Simulation summary

Experimentally, FePS3 (C2/m) has an ordered moment of 4.52 μB (monoclinic layered, single crystal, for Fe, 2 K, single-crystal neutron diffraction).
Q: What does HSE06+D3 give for iron phosphorus trisulfide (FePS3) [C2/m, no. 12] (remark: D3 may have made this false)?
A: The spin moment of Fe is 3.53 μB.